fluorite-type AuIn2 / LDA (VWN) / density of states within about 0.2 eV of the Fermi level 0.344 states/eV per atom / mean Fermi velocity 11.49 10⁵ m/s
Ag [Cmcm] / GGA-PBEsol / volume 16.7 Å³/atom; vs experiment: Ag (Fm-3m): volume 16.87 Å³/atom (diffraction)